DFT results

Q: What does Stillinger-Weber (force field) give for Cd2 S2 Se1 Zn1 (P3m1) (+2.25% biaxial strain in the (0001) plane, other dimensions held)?
A: The strain energy is 12.16 meV atom⁻¹ and the mean biaxial stress (tension positive) is 3.470 GPa.

Q: What does HSE06@PBE give for Al2TeSe (P63mc)?
A: The calculated E$_{g}$ is 1.6 eV.

Task: estimate the DFT-PBE result for Ca1 F2 (P4$_{2}$/mnm) (+3.6% biaxial strain in the (001) plane, other dimensions held).
Answer: mean NN distance 2.322 angstrom, distance from calcium to the closest atom in its first coordination shell 2.322 angstrom and longest Ca bond length in the first coordination shell 2.359 angstrom

Task: estimate the DFT-r2SCAN result for GeSi15 (Amm2) (+1.5% biaxial strain in the (010) plane, other dimensions held).
Answer: mean NN distance 2.374 angstrom, distance from germanium to the closest atom in its first coordination shell 2.410 angstrom and longest Ge bond length in the first coordination shell 2.423 angstrom

Task: estimate the DFT (LDA) result for Nb1 O8 Ta1 W2 (Pm) (remark: doubtful: it includes the strain energy of another functional's geometry).
Answer: formation energy -2.6 eV per atom

Task: estimate the PET-OMAD-S (machine-learned potential) result for Bi1 In3 Se2 Te4 (Imm2) (remark: without LO-TO splitting).
Answer: ω$_{max}$(Γ) 136 cm-1

As measured, Ba2 O6 Ti1 Zr1 (alloy, Pm-3m) at ambient pressure has a band gap of 3.3 eV (diffuse reflectance).
Task: estimate the DFT-HSE06 result for Ba2 O6 Ti1 Zr1 (P4/mmm) (at 8 GPa).
Answer: calculated E$_{g}$ 3.8 eV

Q: What does GFN1-xTB (tight binding) give for Ge7 Si1 (Amm2)?
A: The lowest optical phonon frequency at Γ (imaginary shown as negative) is 48.41 cm-1.

Measurements on unstrained F1 Li1 (NaCl structure, Fm-3m) find a density of 2.638 g/cm³.
Task: estimate the DFT-PBE result for F1 Li1 (-1% uniaxial strain along [001]).
Answer: crystal density 2.586 g cm⁻³, mean NN distance 2.009 angstrom, distance from lithium to the closest atom in its first coordination shell 2.009 angstrom, longest Li bond length in the first coordination shell 2.036 angstrom and mean strain normal to the load axis 0.298 %

Q: What does rev-vdW-DF2 give for As1 Ge2 Sb1 Te5 (P3m1)?
A: The unit-cell parameter a is 4.214 angstrom, the c lattice constant is 16.82 angstrom, the crystal density is 6.292 g cm⁻³ and the mean NN distance is 2.958 angstrom.

Q: What does DFT-r2SCAN give for In1 N6 Sc4 Y1 (Cm) (-4.5% uniaxial strain along [010], other dimensions held)?
A: The harmonic average of the effective mass of holes over crystal directions is 0.423 m0 and the axial stress under uniaxial loading (tensile positive) is -20.85 GPa.

When unstrained TiO2 (anatase, I41/amd) is measured, the hole mass is 0.8 m_e.
Task: estimate the DFT-PBEsol result for TiO$_{2}$(B) (-1.5% uniaxial strain along [010]) (remark: doubtful).
Answer: harmonic average of the effective mass of holes over crystal directions 3.889 m0

Task: estimate the Stillinger-Weber (force field) result for Cd6 Hg1 Te7 (R3m).
Answer: bulk elastic modulus 43 GPa

Task: estimate the DFT-PBE result for Au1 Sb1 Se1 Te1 (P3m1).
Answer: crystal density 8.281 g cm⁻³, mean NN distance 2.919 angstrom, unit-cell parameter a 4.168 angstrom, c lattice constant 7.000 angstrom and average of the 8 shortest interatomic distances from the Au site 3.059 angstrom

Task: estimate the MACE-MPA-0 (machine-learned potential) result for Al2 N5 Sc3 (C2/m).
Answer: V/N 10 Å3/atom

Experiment gives Na (Im-3m) a = 4.225 Å (bcc, 0 K) and a density of 0.971 g/cm³ (at STP).
Task: estimate the DFT-PBE result for Na (Im$\bar{3}$m).
Answer: unit-cell parameter a 4.201 angstrom, crystal density 1.030 g cm⁻³ and mean NN distance 3.638 angstrom